DFT results

Ir3W in No. 221 | r2SCAN | mean atomic volume: 14 A^3/atom; vs expt.: Ir3W (P63/mmc): volume = 14.35 Å³/atom (diffraction)
Rb9Cr2P4H5 in C2/m | r2SCAN+rVV10 | mean atomic volume: 28 A^3/atom